Compound; Space group; System; Functional; Remark; Result; experiment
Mg4SSe2Te; C222; ε_[001] = +1.6%, uniaxial; DFT (r2SCAN); -; "length of lattice vector a 5.939 Å; b-axis length 17.94 Å; lattice constant c 12.15 Å; density 3.193 g/cc; average nearest-neighbour interatomic distance 2.541 Å; minimum distance from S to its nearest neighbors 2.474 Å"; -
C10H10Cl4N2Pt; C2/m; -; r²SCAN+D3(BJ); -; "length of lattice vector a 10.18 Å; b-axis length 11.69 Å; lattice constant c 6.707 Å; density 2.664 g/cc; average nearest-neighbour interatomic distance 1.323 Å; β (conventional cell) 129.4 deg"; b = 11.695 Å (single crystal, 173 K, single-crystal X-ray diffraction, on the paper's own axes)
Sc4AsTeSe3; P1; Cm order; DFT (r2SCAN); -; "length of lattice vector a 5.617 Å; b-axis length 6.726 Å; lattice constant c 6.782 Å; density 4.851 g/cc; average nearest-neighbour interatomic distance 2.666 Å"; -
In3Al2N2P3; R3m; -1% biaxial strain in the (0001) plane; DFT (r2SCAN); -; "length of lattice vector a 3.752 Å; lattice constant c 46.72 Å; density 4.541 g/cc; average nearest-neighbour interatomic distance 2.208 Å; minimum distance from In to its nearest neighbors 2.158 Å; maximum first-shell In–neighbour separation r_max 2.556 Å"; -
Sr2RuFeO6; C2/m; ε_[100] = -0.5%, uniaxial; hybrid DFT (HSE06); doubtful: a label or description may not fit the structure that was computed; length of lattice vector a 9.593 Å; -
Sn2ZrS3Te3; P3m1; +0.8% uniaxial strain along [11-20]; r²SCAN+rVV10; -; "length of lattice vector a 3.864 Å; lattice constant c 19.12 Å; density 5.397 g/cc; average nearest-neighbour interatomic distance 2.735 Å; minimum distance from Sn to its nearest neighbors 2.624 Å; maximum first-shell Sn–neighbour separation r_max 2.902 Å"; -
stannite-type Cu2HgSiTe4; -; at a pressure of 3 GPa; hybrid DFT (HSE06); -; "length of lattice vector a 6.051 Å; lattice constant c 11.70 Å; density 6.714 g/cc; average nearest-neighbour interatomic distance 2.552 Å; minimum distance from Te to its nearest neighbors 2.508 Å; maximum first-shell Te–neighbour separation r_max 2.798 Å"; Cu2HgSiTe4 (tetragonal, I-42m) at ambient pressure: a = 6.092, c = 11.831 Å, density 6.5416 g/cm³ (calculated from X-ray cell)
B20 manganese monogermanide; -; -; DFT (PBEsol); -; "length of lattice vector a 4.681 Å; density 8.264 g/cc; average nearest-neighbour interatomic distance 2.385 Å; minimum distance from Ge to its nearest neighbors 2.385 Å; maximum first-shell Ge–neighbour separation r_max 2.897 Å"; a = 4.797 Å (cubic B20 (FeSi type), single crystal X-ray diffraction)
Y4HfN5; I4/m; -; DFT (r2SCAN); -; "length of lattice vector a 7.596 Å; lattice constant c 4.806 Å; density 7.237 g/cc; average nearest-neighbour interatomic distance 2.332 Å"; -
Fe2Co5Ni5; C2/m; -1% equibiaxial strain in (010); DFT (PBEsol); -; "length of lattice vector a 10.28 Å; b-axis length 3.549 Å; lattice constant c 7.663 Å; density 9.278 g/cc; average nearest-neighbour interatomic distance 2.406 Å; minimum distance from Ni to its nearest neighbors 2.406 Å"; -
PbGe3O8; C2/m; ε_[010] = -0.8%, uniaxial; DFT (r2SCAN); -; "length of lattice vector a 9.016 Å; b-axis length 5.999 Å; lattice constant c 4.608 Å; density 7.372 g/cc; average nearest-neighbour interatomic distance 1.908 Å; minimum distance from Pb to its nearest neighbors 2.108 Å"; -
RbYCl2Br2; R3m; -; DFT (r2SCAN); -; "length of lattice vector a 5.096 Å; lattice constant c 25.75 Å; density 3.486 g/cc; average nearest-neighbour interatomic distance 2.884 Å"; -
Rb2InGaAs2O; Cm; at 2 GPa; hybrid DFT (HSE06); -; "length of lattice vector a 12.51 Å; b-axis length 4.121 Å; lattice constant c 7.883 Å; density 4.976 g/cc; average nearest-neighbour interatomic distance 2.428 Å; minimum distance from Rb to its nearest neighbors 3.027 Å"; -
manganese tetraboride; Immm; -; DFT (PBEsol); -; "length of lattice vector a 2.933 Å; b-axis length 4.588 Å; lattice constant c 5.347 Å; density 4.532 g/cc; average nearest-neighbour interatomic distance 1.774 Å"; MnB4 (monoclinic): density 4.45 g/cm³ (theoretical density from lattice)
Co5Ni3; I-4m2; -; DFT (PBEsol); -; "length of lattice vector a 3.479 Å; lattice constant c 13.75 Å; density 9.398 g/cc; average nearest-neighbour interatomic distance 2.437 Å"; -
Sc3InAl2N6; Amm2; ε_[010] = +2.4%, uniaxial; hybrid DFT (HSE06); -; "length of lattice vector a 4.402 Å; b-axis length 4.547 Å; lattice constant c 12.91 Å; density 4.983 g/cc; average nearest-neighbour interatomic distance 2.072 Å; minimum distance from N to its nearest neighbors 1.988 Å"; -
Ba2Cu4Sn3Bi; P-4m2; -; DFT (r2SCAN); -; "length of lattice vector a 4.706 Å; lattice constant c 10.88 Å; density 7.541 g/cc; average nearest-neighbour interatomic distance 2.863 Å; minimum distance from Ba to its nearest neighbors 3.502 Å; maximum first-shell Ba–neighbour separation r_max 3.870 Å"; -
CaMgTeSO8; P3m1; -; DFT (r2SCAN); -; "length of lattice vector a 5.429 Å; lattice constant c 6.542 Å; density 3.501 g/cc; average nearest-neighbour interatomic distance 1.734 Å"; -
Cd3Hg2Se2Te3; Cm; -0.8% biaxial strain in the (001) plane; DFT (r2SCAN); -; "length of lattice vector a 7.789 Å; b-axis length 4.497 Å; lattice constant c 18.76 Å; density 6.529 g/cc; average nearest-neighbour interatomic distance 2.737 Å; minimum distance from Cd to its nearest neighbors 2.652 Å"; -
VNi2Ge; I4/mmm; -; DFT (PBEsol); -; "length of lattice vector a 3.701 Å; lattice constant c 6.870 Å; density 8.502 g/cc; average nearest-neighbour interatomic distance 2.525 Å"; -
VSe5; Cmcm; spin polarisation off; r²SCAN+D3(BJ); -; "length of lattice vector a 3.441 Å; b-axis length 13.31 Å; lattice constant c 12.18 Å; density 5.307 g/cc; average nearest-neighbour interatomic distance 2.457 Å"; -
BaCuMnSe3; P21/m; -; DFT (PBEsol); -; "length of lattice vector a 8.017 Å; b-axis length 3.990 Å; lattice constant c 8.965 Å; density 6.042 g/cc; average nearest-neighbour interatomic distance 2.582 Å; β (conventional cell) 109.2 deg"; -
Ni5Sn; C2/m; no spin; DFT (r2SCAN); -; "length of lattice vector a 7.945 Å; b-axis length 3.652 Å; lattice constant c 5.139 Å; density 9.613 g/cc; average nearest-neighbour interatomic distance 2.460 Å"; -
C6H10Cl4N4Pt; P-1; -; HSE06+D3; -; "length of lattice vector a 7.063 Å; b-axis length 7.210 Å; lattice constant c 7.284 Å; density 2.469 g/cc; average nearest-neighbour interatomic distance 1.275 Å; minimum distance from Cl to its nearest neighbors 2.081 Å"; a = 7.022 Å (293 K, powder X-ray diffraction, on the paper's own axes)